First-principles data

Task: estimate the HSEsol result for a freestanding sheet of SiBiTe3 (P-31m) (1 layer).
Answer: computed smallest direct gap 2.267 eV
Experimentally, bulk SiBiTe3 (R-3) has a band gap of 0.25 eV (infrared absorption edge).